Formula	Symmetry	System	observed	Theory	Result
ordered In<sub>0.75</sub>Ga<sub>0.25</sub>As	Pmm2	-	In0.75Ga0.25As (alloy, F-43m): band gap 0.57 eV (13 K, photoluminescence)	HSE06	calculated minimum direct energy gap 0.513 eV
Sr2PbO4-type cadmium stannate	-	+2.25% uniaxial strain along [001]	-	LMBJ	calculated minimum direct energy gap 2.705 eV
Cs2AgBiBr6	Fm-3m	at 4 GPa	Cs2AgBiBr6 (Fm-3m): smallest direct gap 2.5 eV (film, optical absorption)	HSE03	calculated minimum direct energy gap 3.058 eV
Ba<sub>2</sub>HfS<sub>4</sub>	I4/mmm	-2.25% biaxial strain in the (001) plane	-	LDA	calculated minimum direct energy gap 0.580 eV
Ga<sub>4</sub>AlAs<sub>3</sub>Sb<sub>2</sub>	R3m	-	-	HSE06	calculated minimum direct energy gap 0.344 eV; orientationally averaged effective hole mass (harmonic average) 0.131 m_e
scheelite lutetium orthovanadate	-	+1.2% biaxial strain in the (110) plane	unstrained LuVO4 (I41/amd): band gap 3.87 eV (luminescence excitation spectra)	TPSSh	calculated minimum direct energy gap 3.512 eV
Lu<sub>5</sub>YO<sub>9</sub>	P3m1	on the lattice of La5YO9	-	r²SCAN	calculated minimum direct energy gap 3.428 eV
scheelite-type calcium tungstate	-	-	-	DD-RSH-CAM	calculated minimum direct energy gap 7.500 eV
PbHgSSe	P6<sub>3</sub>mc	at 1 GPa	-	rVV10	calculated minimum direct energy gap 0.642 eV
Ca3ZnN2O	P4/mmm	-	-	LAK	calculated minimum direct energy gap 1.643 eV
AgGaSTe	I2<sub>1</sub>2<sub>1</sub>2<sub>1</sub>	-	-	HSE06	calculated minimum direct energy gap 1.555 eV; orientationally averaged effective hole mass (harmonic average) 0.297 m_e
Ga2Se2Te	I41md	-1% uniaxial strain along [001]	-	HSE06	calculated minimum direct energy gap 2.705 eV; E<sub>strained</sub> − E<sub>unstrained</sub> 0.360 meV/atom; σ (uniaxial, tension positive) -0.389 GPa
AgCuGa<sub>2</sub>O<sub>4</sub>	P-6m2	at 3 GPa	-	r²SCAN	calculated minimum direct energy gap 1.573 eV
Al5AsSb4	R3m	+1% uniaxial strain along [1-100]	-	GGA-PBEsol	calculated minimum direct energy gap 0.357 eV
Rb<sub>2</sub>Ag<sub>2</sub>SeTe	P-6m2	-1% biaxial strain in the (10-10) plane	-	HSE06	calculated minimum direct energy gap 0.674 eV; E<sub>strained</sub> − E<sub>unstrained</sub> 0.978 meV/atom; average in-plane normal stress (+ tensile, − compressive) -0.484 GPa
CaAg<sub>2</sub>Se<sub>2</sub>	P-3m1	-	-	HSE06	calculated minimum direct energy gap 1.476 eV